According to PBEsol, RbLi3S2 (C2/m) (remark: doubtful) has a directional harmonic mean hole mass ⟨1/mh*⟩⁻¹ of 1.140 m_e.

At the LAK level, SbTeO (I4/mmm) shows a mean density of states in a window of roughly ±0.2 eV centred on EF of 0.147 states/eV per atom.

At the WC level, NiAs-type palladium monotelluride (+1.5% shear deformation between [11̄00] and [0001]) shows a mean density of states in a window of roughly ±0.2 eV centred on EF of 0.492 states/eV per atom and an average vF of 5.830 10⁵ m/s.

According to PBEsol+DMFT, TiMoZrHfO₈ (P222) (+1.6% uniaxial strain parallel to [010]) has a calculated VBM–CBM gap of 1.02 eV.

At the PBEsol+DMFT level, L10 PtCo (P4/mmm) shows a long-time d-shell moment in the paramagnet (maximum over sites) of 1.217 μ_B, a highest instantaneous on-site magnetic moment of the d electrons of 1.778 μ_B and a quasiparticle mass enhancement of 2.724.

At the r²SCAN level, monoclinic Pt₃Si ((100)-plane biaxial strain: -3%, cell clamped out of plane) shows a mean density of states in a window of roughly ±0.2 eV centred on EF of 0.183 states/eV per atom, an E(ε) − E(0) of 46.61 meV atom⁻¹ and an average in-plane stress (σxx + σyy)/2 (tensile > 0) of -18.29 GPa.

At the PET-MAD-S 1.6 (machine-learned potential) level, AuAgRhY₃Mg₃ (P6̄) shows a softest optical mode frequency at q = 0 (negative if unstable) of 69.77 cm⁻¹.

At the LDA level, Mn2Ga3 (P-3m1) (-1.2% biaxial strain in the (0001) plane) shows an E(ε) − E(0) of 4.534 meV atom⁻¹ and an average in-plane stress (σxx + σyy)/2 (tensile > 0) of -4.666 GPa.

At the r2SCAN+D3(BJ) level, C₁₀H₁₀F₆ClN₂P (C2/m) (+1.5% shear deformation between [100] and [010]) (remark: doubtful) shows a conduction-band effective mass of 3.46 m_e.

At the GW (G₀W₀@PBEsol) level, hexagonal Ge₂Bi₂Te₅ (-0.8% biaxial strain parallel to (0001)) shows a calculated smallest valence-to-conduction band gap at the same k-point of 0.926 eV.

According to r²SCAN, quaternary Heusler CoFeCrGe (F4̄3m) has a bulk modulus B of 201 GPa.

According to r²SCAN, Ca₄CdPb₂ intermetallic (R3̄m) (remark: without LO-TO splitting) has a highest optical phonon frequency at Γ of 172 cm⁻¹.

According to PBEsol, Rb2SiF6 (Fm-3m) (on the lattice of Cs2SiF6) (remark: without LO-TO splitting) has a highest optical phonon frequency at Γ of 707 cm⁻¹. In experiments on unstrained Rb2SiF6 (Fm-3m), the highest zone-centre phonon is 732 cm⁻¹ (powder, infrared absorption in Nujol mull).

At the r2SCAN+rVV10 level, the lanthanum lutetium vanadium oxide LaLuV₂O₈ (I4̄m2) shows a conduction-band effective mass of 1.22 m_e.

According to PET-MAD-S 1.6+D3(BJ) (machine-learned potential), CdI2-type silicon disulfide (+6.75% shear deformation between [0001] and [11̄00]) has an E(ε) − E(0) of 1.539 meV atom⁻¹ and a shear stress of 0.286 GPa.

At the r²SCAN level, the lanthanum palladium silicide LaPdSi₂ (Cmcm) shows a mass per unit volume of 6.356 g/cm³, an avg. NN distance rNN of 2.645 Å, a lattice parameter along the a axis of 4.349 Å, a b of 17.08 Å, a lattice constant c of 4.242 Å and an average Si-site bond length (first coordination sphere) of 2.456 Å.